First-principles data

InGa5P3As3 (Pm), +3% strain applied along the [001] axis
functional: PBEsol
calculated direct band gap: 0.438 eV

α-quartz germania, (0001) biaxial strain, ε = +1%
functional: revPBE
calculated direct band gap: 3.629 eV
experimental value: unstrained GeO2 (hexagonal, quartz type, P3121): band gap 6.6 eV

Ga3PAs2 (P3m1)
functional: HSE03
calculated direct band gap: 1.548 eV

Ti3Pt2NiGe3 (I-4m2), (001) biaxial strain, ε = +1.2%
functional: PBE
calculated direct band gap: 0.800 eV

Pt5S7Se3 (P3m1), +0.8% strain applied along the [1-100] axis
functional: rev-vdW-DF2
remark: doubtful: the gap is so narrow that the bands may be crossed or inverted
calculated direct band gap: 0.637 eV

ScNbO4 (P-4m2)
functional: GW (G0W0@PBE)
calculated direct band gap: 3.190 eV
experimental value: ScNbO4 (P2/c): optical gap 4.8 eV (from a fit with excitons, not a Tauc plot, at room temperature, by diffuse reflectance, on a powder)

Se3Cl2 (P2_1/c), +2.4% strain applied along the [100] axis
functional: PBE+D3(BJ)
calculated direct band gap: 1.618 eV

rubidium hexafluoronickelate(IV) (Rb2NiF6) (Fm-3m), (001) biaxial strain, ε = +3%
functional: HSE06
calculated direct band gap: 4.359 eV

titanium dioxide (TiO2) (P6_222)
functional: TPSS
calculated direct band gap: 3.509 eV
experimental value: TiO2 (anatase, I41/amd): smallest direct gap 3.5 eV

vacancy-ordered double perovskite potassium hexabromostannate (Fm-3m), constrained to the K2SeBr6 lattice
functional: vdW-DF-cx
calculated direct band gap: 0.633 eV

zinc selenide (ZnSe) (P6_3mc), constrained to the ZnS lattice
functional: r²SCAN+rVV10
calculated direct band gap: 2.548 eV
experimental value: unstrained ZnSe (F-43m): band gap 2.58 eV (298 K, direct)

Mo2SSe3 (P-3m1), (0001) biaxial strain, ε = +0.75%
functional: r²SCAN+rVV10
calculated direct band gap: 1.402 eV